DFT results

r2SCAN+rVV10 predicts that Rh₅V₃O₁₆ (Cmmm) (remark: the magnetic order is undecided) has a max. atomic moment of 0.36 Bohr magnetons, a magnetic polarization J of 0.04 T, an abs(P(EF)) of 30 % and a min(E_non-FM) − EFM of 2 meV per magnetic atom. r2SCAN+U+rVV10 gives Co₂HfSnO₆ (Pc) a max. atomic moment of 2.57 Bohr magnetons, a magnetic polarization J of 0.00 T and a min(E_non-FM) − EFM of -9 meV per magnetic atom. r2SCAN predicts that BaCu₄N₂ (P1̄) has a max. atomic moment of 0.22 Bohr magnetons, a magnetic polarization J of 0.00 T, an abs(P(EF)) of 0.00 % and a min(E_non-FM) − EFM of -22 meV per magnetic atom. r2SCAN gives KBa₂Mn₂As₃ (Cmcm) a max. atomic moment of 4.12 Bohr magnetons, a magnetic polarization J of 0.00 T and a min(E_non-FM) − EFM of -167 meV per magnetic atom. r2SCAN predicts that Co₂Hf₂NbN₅ (P6₃/mmc) has a max. atomic moment of 2.08 Bohr magnetons, a magnetic polarization J of 0.00 T and a min(E_non-FM) − EFM of -33 meV per magnetic atom. r2SCAN gives CaCu5-type ThNi₅ a max. atomic moment of 0.40 Bohr magnetons, a magnetic polarization J of 0.19 T, an abs(P(EF)) of 49 % and a min(E_non-FM) − EFM of 16 meV per magnetic atom. r2SCAN predicts that LaZrO2 (P3) (remark: the magnetic order is undecided) has a max. atomic moment of 0.07 Bohr magnetons, a magnetic polarization J of 0.02 T and an abs(P(EF)) of 16 %. HSE06 gives SrLaCrTcO₆ (P2₁) a max. atomic moment of 2.38 Bohr magnetons, a magnetic polarization J of 0.00 T and a min(E_non-FM) − EFM of -148 meV per magnetic atom. r2SCAN+U predicts that MnScTiO₅ (Pnma) has a max. atomic moment of 3.30 Bohr magnetons, a magnetic polarization J of 0.00 T and a min(E_non-FM) − EFM of -22 meV per magnetic atom. r2SCAN+U predicts that FeInHf₂O₆ (P6/mmm) (remark: the magnetic order is undecided) has a max. atomic moment of 4.01 Bohr magnetons, a magnetic polarization J of 0.34 T, an abs(P(EF)) of 68 % and a min(E_non-FM) − EFM of 1 meV per magnetic atom. r2SCAN predicts that ZnMo2O5 (P3m1) (remark: the magnetic order is undecided) has a max. atomic moment of 1.03 Bohr magnetons. PBEsol predicts that Mg₅Nb₃O₁₂ (R3c) has a max. atomic moment of 0.15 Bohr magnetons, a magnetic polarization J of 0.05 T, an abs(P(EF)) of 72 % and a min(E_non-FM) − EFM of 9 meV per magnetic atom. r2SCAN gives Fe₃Cu₂ZnAl₄ (Pmmm) a max. atomic moment of 2.28 Bohr magnetons, a magnetic polarization J of 0.00 T, an abs(P(EF)) of 0.00 % and a min(E_non-FM) − EFM of -19 meV per magnetic atom. r2SCAN predicts that Be₄NiO₅ (Pmn2₁) has a max. atomic moment of 1.56 Bohr magnetons, a magnetic polarization J of 0.00 T and a min(E_non-FM) − EFM of -24 meV per magnetic atom. r2SCAN gives Nb₁₂MnIr₃ (Fm3̄) (remark: the magnetic order is undecided) a max. atomic moment of 3.01 Bohr magnetons, a magnetic polarization J of 0.00 T, an abs(P(EF)) of 0.00 % and a min(E_non-FM) − EFM of -3 meV per magnetic atom. r2SCAN gives ScFe₂Sn (I4/mmm) a max. atomic moment of 2.51 Bohr magnetons, a magnetic polarization J of 0.00 T, an abs(P(EF)) of 0.00 % and a min(E_non-FM) − EFM of -12.1 meV per magnetic atom. r2SCAN gives yttrium orthoferrite (P6₃cm) a max. atomic moment of 3.70 Bohr magnetons, a magnetic polarization J of 0.00 T and a min(E_non-FM) − EFM of -204 meV per magnetic atom. When YFeO3 (Pnma) is measured, the saturation magnetisation is 0.01049 T (weak ferromagnetism of canted antiferromagnet). r2SCAN predicts that MnCoPtSi (F-43m) has a max. atomic moment of 3.79 Bohr magnetons, a magnetic polarization J of 1.34 T, an abs(P(EF)) of 99 % and a min(E_non-FM) − EFM of 59.5 meV per magnetic atom. r2SCAN predicts that Heusler Co₂MnSb (Fm3̄m) has a max. atomic moment of 3.60 Bohr magnetons, a magnetic polarization J of 1.31 T, an abs(P(EF)) of 100 % and a min(E_non-FM) − EFM of 210 meV per magnetic atom. r2SCAN gives Sr₂GaCrPO₃ (P4/nmm) a max. atomic moment of 2.64 Bohr magnetons, a magnetic polarization J of 0.00 T, an abs(P(EF)) of 0.00 % and a min(E_non-FM) − EFM of -133 meV per magnetic atom. r2SCAN+U gives Lu₂NiO₄ (Pnma) (remark: the magnetic order is undecided) a max. atomic moment of 1.69 Bohr magnetons, a magnetic polarization J of 0.29 T and a min(E_non-FM) − EFM of 0.0 meV per magnetic atom. r2SCAN+rVV10 gives CuPd₂F₆ (Pbca) a max. atomic moment of 1.36 Bohr magnetons, a magnetic polarization J of 0.00 T and a min(E_non-FM) − EFM of -68 meV per magnetic atom. r2SCAN+rVV10 predicts that CuFe₂O₂F₄ (P4₂/mnm) has a max. atomic moment of 3.83 Bohr magnetons, a magnetic polarization J of 0.00 T and a min(E_non-FM) − EFM of -134 meV per magnetic atom. r2SCAN+U gives FeZrF₆ (P1̄) a max. atomic moment of 3.48 Bohr magnetons, a magnetic polarization J of 0.00 T and a min(E_non-FM) − EFM of -1 meV per magnetic atom. r2SCAN+U predicts that Li6Ni3Fe5CrO15 (P-1) has a max. atomic moment of 3.97 Bohr magnetons, a magnetic polarization J of 0.95 T and a min(E_non-FM) − EFM of -49 meV per magnetic atom. r2SCAN+U gives PbCu6O8 (Fm-3m) a max. atomic moment of 0.62 Bohr magnetons, a magnetic polarization J of 0.00 T and a min(E_non-FM) − EFM of -52 meV per magnetic atom. r2SCAN+rVV10 predicts that MoMn3AlAs4 (Cmc21) (remark: the magnetic order is undecided) has a max. atomic moment of 3.82 Bohr magnetons, a magnetic polarization J of 0.80 T and an abs(P(EF)) of 14 %. r2SCAN+rVV10 predicts that NiVTe2 (Pmna) has a max. atomic moment of 1.72 Bohr magnetons, a magnetic polarization J of 0.00 T, an abs(P(EF)) of 0.00 % and a min(E_non-FM) − EFM of -48 meV per magnetic atom. r2SCAN+U+rVV10 predicts that Sr₂CoO₃Cl (Cmme) has a max. atomic moment of 2.84 Bohr magnetons, a magnetic polarization J of 0.00 T and a min(E_non-FM) − EFM of -163 meV per magnetic atom. Measurements on Sr2CoO3Cl (P4/nmm) find an ordered moment of 2.82 μB (for Co, at 3 K, by neutron diffraction, on a powder). r2SCAN gives Y8MnFe3Sc3AlO24 (Cc) a max. atomic moment of 3.85 Bohr magnetons, a magnetic polarization J of 0.00 T and a min(E_non-FM) − EFM of -141 meV per magnetic atom. r2SCAN+rVV10 gives Ti₂SiS₅ (P1) (remark: the magnetic order is undecided) a max. atomic moment of 0.25 Bohr magnetons, a magnetic polarization J of 0.01 T, an abs(P(EF)) of 0.00 % and a min(E_non-FM) − EFM of 1 meV per magnetic atom. r2SCAN+U+rVV10 predicts that AuCrF₇ (P2₁) has a max. atomic moment of 1.57 Bohr magnetons, a magnetic polarization J of 0.00 T and a min(E_non-FM) − EFM of -8 meV per magnetic atom.